DFT results

HSE06 predicts that rhombohedral Ba2BiNbO6 (R-3) (remark: with spin-orbit coupling) has a ΔE vs. competing phases of 54 meV per atom.
r2SCAN predicts that edgarbaileyite (Hg6Si2O7) has a volume of 18.2 A^3/atom. In the lab, Hg6Si2O7 (C2/m) shows a volume of 16.74 Å³/atom (diffraction).
derived from HSE06, and from the study of a defect (r²SCAN, against HSE06's band edges, with one trapped carrier's self-interaction removed) predicts that B on Si's site in KAgZnSiO4 (Pc) has an energy distance of the dopant acceptor level from the valence or conduction band edge, whichever is closer of 1.57 eV.
r2SCAN gives a triclinic Zr3SbO8(001) slab (P1) a γ_surf of 1.00 J/m^2.
r2SCAN gives a tetragonal Ca2HfO4(100) slab (P4_122) a γ_surf of 1.25 J/m^2.
r²SCAN+rVV10 gives the (0001) surface of Mg4As2O (R-3) an ionisation energy of 4.18 eV.
r2SCAN predicts that a monoclinic Hf3ZrO(11-1) slab (Cm) has a γ_surf of 2.07 J/m^2.
r2SCAN predicts that monoclinic TiW2O6 (P2_1/c) has a D_calc of 8.64 g/cm3, a ΔE vs. competing phases of 30 meV per atom, a cohesive energy of 6.67 eV per atom and a total density of states (TDOS) at EF of 0.19 per eV per atom.
rev-vdW-DF2 gives monoclinic PbInTeI (C2/m) a D_calc of 6.75 g/cm3 and a ΔE vs. competing phases of 35 meV per atom.
r2SCAN gives Heusler HoPd2Pb an elastic shear modulus of 26 GPa and a modulus of elasticity in tension of 73 GPa.
r²SCAN+rVV10 predicts that rhombohedral ScIn3Se6 (R3) has a calculated E_gap of 1.01 eV.
r²SCANh gives tetragonal BaRu2Zn9 (I4_1/amd) a magnetic moment per atom of 0.00 Bohr magnetons per atom.